First-principles data

Crystal; Space group; Theory; Remark; Top optical phonon [cm⁻¹]; measured
cubic ZrO2; #225; HSE06; without LO-TO splitting; 580; ZrO2 (monoclinic, P21/c): highest zone-centre phonon = 753 cm⁻¹ (powder, Raman spectroscopy)
Nb2CAs MAX phase; #194; r2SCAN+D4; without LO-TO splitting; 604; -
brucite MgO2H2; #164; rev-vdW-DF2; without LO-TO splitting; 3665; highest zone-centre phonon = 3698 cm⁻¹ (brucite, A2u O-H stretch, IR-active)
ceria (CeO2); Fm-3m; HSE06; without LO-TO splitting; 451; highest zone-centre phonon = 465 cm⁻¹ (fluorite)